Crystal	Symmetry	System	experiment	Functional	Mean atomic volume [Å³ per atom]
NbMoSe4	R3m	4 + 4 superlattice	-	r2SCAN+D3(BJ)	21.1
ZrSnO4	Cmmm	1/1 superlattice	-	HSE06	12.5
Sr2Al2Sn3	C2/m	-	-	r²SCAN	27.8
ordered ScTe0.5Se0.25S0.25	R3m	2/2 superlattice	-	r²SCAN	22.0
ordered Al0.5In0.5Se	Pmmm	3/3 superlattice	-	PBEsol	22.9
ordered ZnSe0.5S0.5	P-4m2	1/1 superlattice	-	PBEsol+D3(BJ)	20.1
Nb2Se3	P21/m	-	volume = 20.02 Å³/atom (diffraction)	PBEsol	19.5
Hf3Zr3PtPd	R3	1/1 superlattice	-	HSE12s	20.1
MoP	P63/mmc	-	MoP (P-6m2): volume = 14.35 Å³/atom (diffraction)	HSEsol	13.9
Mg2Cd2CoCu3	P4mm	1/1 superlattice	-	PBEsol	14.9
Zr6CN	P312	-	-	PET-OMAD-S (machine-learned potential)	17.9
NbWB4	R3m	1/1 superlattice	-	r²SCAN	9.5
YRh	P63/mmc	-	YRh (Pm-3m): volume = 19.77 Å³/atom (diffraction)	PBEsol	21.5
ordered CsZnAs0.5P0.5	P-3m1	2/2 superlattice	-	PBEsol	28.7
ordered MgS0.5Se0.25Te0.25	P-4m2	-	-	r²SCAN	25.9
FeCo2Ni2	P4/n	2 + 2 superlattice	-	MEAM (force field)	11.2
WRh	Pmma	-	-	PBEsol	14.4
SrLiIn2Sn	I4mm	-	-	r²SCAN	26.6
Co4LiGaGe2	P4/mmm	1/1 superlattice	-	PET-OMat-S (machine-learned potential)	11.5
ordered Zr0.5Ti0.5MoMgC	P3m1	2/2 superlattice	-	r²SCAN	15.7
ordered Ta0.5Nb0.5PtSe3Te	P3m1	1/1 superlattice	-	rVV10	24.2
SrCaPd2Ga	P2	2/2 superlattice	-	PBEsol	22.4
ScNbN2	R3m	-	-	PET-MAD-S 1.6 (machine-learned potential)	11.0
ordered GaTe0.25Se0.25S0.5	P3m1	1/1 superlattice	-	rev-vdW-DF2	24.8